DFT-PBE gives L10 NiCu (P4/mmm) (+4.5% biaxial strain in the (100) plane) (remark: doubtful) a strain perpendicular to the (100) plane of -2.825 %.
DFT-PBEsol predicts that FeCo2Pt (P-6m2) has a formation energy from the elements of 0.1 eV/atom.
DFT-PBE predicts that GaAlBP3 (C2221) (+1.5% shear strain between [010] and [001]) has a directional harmonic mean hole mass ⟨1/m$_h$*⟩⁻¹ of 0.318 mₑ, a ΔE vs. the undeformed cell of 0.998 meV per atom and a shear stress of 1.232 GPa.
PET-OMat-S (machine-learned potential) gives the indium gallium aluminum antimonide InGaAlSb$_3$ (Imm2) (+2% biaxial strain in (100), no Poisson relaxation) a ΔE vs. the undeformed cell of 7.861 meV per atom and an average in-plane normal stress (+ tensile, − compressive) of 1.863 GPa.
RPBE predicts that the scandium aluminum nitride Sc$_3$AlN$_4$ (Cmmm) (under biaxial strain of -1.6% in the (001) plane) has a volume of 11 Å³ per atom.
Experimentally, CuAlS2 (I-42d) has a volume of 18.57 Å³/atom (diffraction). SevenNet-l3i5 (machine-learned potential) gives CuAlS2 (P63/mmc) a volume of 19 Å³ per atom.
Measurements on RuGe (P213) find a band gap of 0.15 eV (B20 cubic, ceramic, electrical resistivity). HSE06@PBE predicts that FeSi-type RuGe (remark: doubtful: the step to a band edge, which was taken from another method's bands, may not hold here) has a calculated E$_{gap}$ of 0.2 eV.
PET-OMAD-S+D3(BJ) (machine-learned potential) gives the calcium cadmium fluoride CaCdF$_4$ (P4/mmm) (+1.6% biaxial strain in (100), no Poisson relaxation) (remark: without LO-TO splitting) an ω$_{max}$(Γ) of 375 cm-1.
PET-OMat-S (machine-learned potential) gives the sodium gold nickel phosphide NaAu$_2$Ni$_2$P$_4$ (P$\bar{3}$m1) a lowest q = 0 optical phonon frequency ν$_{opt}$ (minus sign if imaginary) of -35.98 cm-1.
PBE+U gives the cadmium iron cobalt fluoride CdFeCoF$_6$ (C2/c) a net magnetization of 0.8 μ_B/atom.
DFT-r2SCAN gives Pd2AgCu (Fm-3m) a mean Fermi velocity ⟨v$_F$⟩ of 3.728 10⁵ m/s.
DFT-r2SCAN predicts that the titanium vanadium oxide Ti$_3$VO$_6$ (R3) has a net magnetization of 0.1 μ_B/atom.